Task: estimate the DFT-LDA result for CsTaN2 (Fd-3m) (on the lattice of CsVN2) (remark: without LO-TO splitting).
Answer: maximum zone-center phonon frequency (no LO-TO splitting) 1504 cm-1

Q: What does SevenNet-0 (machine-learned potential) give for rhombohedral CoNa₂O₂ (R-3m) (remark: without LO-TO splitting)?
A: The maximum zone-center phonon frequency (no LO-TO splitting) is 380 cm-1.

Task: estimate the HSE06 hybrid DFT result for tetragonal HfMoNiSi₂ (I-4m2) (remark: without LO-TO splitting).
Answer: maximum zone-center phonon frequency (no LO-TO splitting) 522 cm-1

Q: What does r2SCAN meta-GGA give for Be4Te3Se (Amm2) (+3% biaxial strain in the (010) plane, other dimensions held) (remark: without LO-TO splitting)?
A: The maximum zone-center phonon frequency (no LO-TO splitting) is 488 cm-1.

Q: What does r2SCAN meta-GGA give for tetragonal NbPt₂Ru₄Ta (I4/mmm) (remark: without LO-TO splitting)?
A: The maximum zone-center phonon frequency (no LO-TO splitting) is 245 cm-1.

Task: estimate the PET-OMAD-S (machine-learned potential) result for rhombohedral Be₂Se₃TeZn₂ (R3m) (remark: without LO-TO splitting).
Answer: maximum zone-center phonon frequency (no LO-TO splitting) 538 cm-1

Task: estimate the DFT (PBEsol) result for tetragonal Ca₂Ga₃SiY₆ (I4mm) (remark: without LO-TO splitting).
Answer: maximum zone-center phonon frequency (no LO-TO splitting) 251 cm-1

Task: estimate the r2SCAN meta-GGA result for η-AuSn₄ (Ccce) (ε_[100] = -3%, uniaxial) (remark: without LO-TO splitting).
Answer: maximum zone-center phonon frequency (no LO-TO splitting) 141 cm-1

Q: What does DFT (PBEsol) give for Ta2Li (P21/m) (at 10 GPa) (remark: without LO-TO splitting)?
A: The maximum zone-center phonon frequency (no LO-TO splitting) is 489 cm-1.

In experiments on GeSb2Te4 (alloy, R-3m), the highest zone-centre phonon is 172.5 cm⁻¹ (film, Raman scattering at 633 nm).
Task: estimate the rVV10 result for rhombohedral GeSb₂Te₄ (R3m) (remark: without LO-TO splitting).
Answer: maximum zone-center phonon frequency (no LO-TO splitting) 171 cm-1

Q: What does HSE06 hybrid DFT give for InGa6P5As2 (R3m) (-2.25% uniaxial strain along [11-20]) (remark: without LO-TO splitting)?
A: The maximum zone-center phonon frequency (no LO-TO splitting) is 389 cm-1.

Q: What does SOGGA11 give for monoclinic BiInO₄ (P2/c) ((001)-plane biaxial strain: +3%) (remark: without LO-TO splitting)?
A: The maximum zone-center phonon frequency (no LO-TO splitting) is 598 cm-1.

Q: What does HSE06 hybrid DFT give for hexagonal BeKSb (P-6m2) (remark: without LO-TO splitting)?
A: The maximum zone-center phonon frequency (no LO-TO splitting) is 513 cm-1.

Task: estimate the r2SCAN meta-GGA result for Ta2WSi6 (C222) (remark: without LO-TO splitting).
Answer: maximum zone-center phonon frequency (no LO-TO splitting) 431 cm-1

Q: What does CHGNet 0.3.0 (machine-learned potential) give for hexagonal Ag₅Sr (P6/mmm) (+3% (11-20) biaxial strain, out-of-plane dimension fixed) (remark: without LO-TO splitting)?
A: The maximum zone-center phonon frequency (no LO-TO splitting) is 138 cm-1.

Q: What does DFT (PBEsol) give for trigonal Ca₂S₃Y (P-3m1) (ε_[0001] = +3%, uniaxial) (remark: without LO-TO splitting)?
A: The maximum zone-center phonon frequency (no LO-TO splitting) is 302 cm-1.

Task: estimate the rVV10 result for trigonal Pt₂Se₃Te (P3m1) (remark: without LO-TO splitting).
Answer: maximum zone-center phonon frequency (no LO-TO splitting) 200 cm-1

Task: estimate the r2SCAN meta-GGA result for CuAu-ordered AsGa₂P (remark: without LO-TO splitting).
Answer: maximum zone-center phonon frequency (no LO-TO splitting) 350 cm-1

Task: estimate the r2SCAN meta-GGA result for orthorhombic SSeSi (I2₁2₁2₁) (remark: without LO-TO splitting).
Answer: maximum zone-center phonon frequency (no LO-TO splitting) 531 cm-1

Q: What does DFT (PBEsol) give for tetragonal BaLiSb₂Tl (I-4m2) (remark: without LO-TO splitting)?
A: The maximum zone-center phonon frequency (no LO-TO splitting) is 236 cm-1.

Q: What does optPBE-vdW give for rhombohedral Sb₄Se₃ (R-3m) (ε_[1-100] = +2%, uniaxial) (remark: without LO-TO splitting)?
A: The maximum zone-center phonon frequency (no LO-TO splitting) is 184 cm-1.

Task: estimate the r2SCAN meta-GGA result for orthorhombic GeNbPdSi (Pmn2₁) (remark: without LO-TO splitting).
Answer: maximum zone-center phonon frequency (no LO-TO splitting) 361 cm-1

Task: estimate the DFT (PBEsol) result for rhombohedral AgAlF₆ (R-3) (remark: doubtful: the cells may be in different spin or electronic states, so their differences needn't come from the stated change; without LO-TO splitting).
Answer: maximum zone-center phonon frequency (no LO-TO splitting) 555 cm-1

Task: estimate the PET-OMat-S (machine-learned potential) result for orthorhombic Nb₄Pt (Fmmm) (remark: without LO-TO splitting).
Answer: maximum zone-center phonon frequency (no LO-TO splitting) 205 cm-1

Q: What does GFN1-xTB (tight binding) give for PbSi7 (Cm) (remark: without LO-TO splitting)?
A: The maximum zone-center phonon frequency (no LO-TO splitting) is 454 cm-1.

Task: estimate the r2SCAN+D3(BJ) result for monoclinic MoReS₆Ti (Cm) (at a pressure of 3 GPa) (remark: without LO-TO splitting).
Answer: maximum zone-center phonon frequency (no LO-TO splitting) 438 cm-1

Q: What does DFT (PBEsol) give for rhombohedral Cl₆PbRh (R-3m) (fixed BaRhCl₆ cell) (remark: without LO-TO splitting)?
A: The maximum zone-center phonon frequency (no LO-TO splitting) is 342 cm-1.

Q: What does DFT (PBEsol) give for rhombohedral BaCa₃Ge₈ (R32) (ε_[0001] = -1.5%, uniaxial) (remark: without LO-TO splitting)?
A: The maximum zone-center phonon frequency (no LO-TO splitting) is 251 cm-1.

Task: estimate the HSE06 hybrid DFT result for monoclinic Mo₅Sc (C2/m) (remark: without LO-TO splitting).
Answer: maximum zone-center phonon frequency (no LO-TO splitting) 300 cm-1

Experimentally, GaS (P63/mmc) has a highest zone-centre phonon of 359.9 cm⁻¹ (β, 298 K, A1g mode, Raman).
Task: estimate the optB88-vdW result for β-GaS (P63/mmc) (remark: without LO-TO splitting).
Answer: maximum zone-center phonon frequency (no LO-TO splitting) 357 cm-1

Task: estimate the DFT (PBEsol) result for monoclinic Mg₆S₅Te (Cm) (remark: without LO-TO splitting).
Answer: maximum zone-center phonon frequency (no LO-TO splitting) 375 cm-1

Q: What does optB88-vdW give for hexagonal MoPt (P-6m2) (remark: without LO-TO splitting)?
A: The maximum zone-center phonon frequency (no LO-TO splitting) is 207 cm-1.